DFT results

* galena (lead monosulfide), +1.5% uniaxial strain along [001]: PET-OMat-S (machine-learned potential) (remark: without LO-TO splitting) highest optical phonon frequency at Γ 43 cm⁻¹ [measured: unstrained PbS (Fm-3m): highest zone-centre phonon 65.04 cm⁻¹ (300 K, zone-centre TO phonon)]
* monoclinic CoNiSi<sub>4</sub> (No. 12), +1.5% biaxial strain in the (001) plane, other dimensions held: DFT (PBEsol) average distance from each atom to its closest neighbor 2.313 Å, min. Si–1NN distance 2.293 Å, maximum distance from Si to its first-shell neighbors 2.719 Å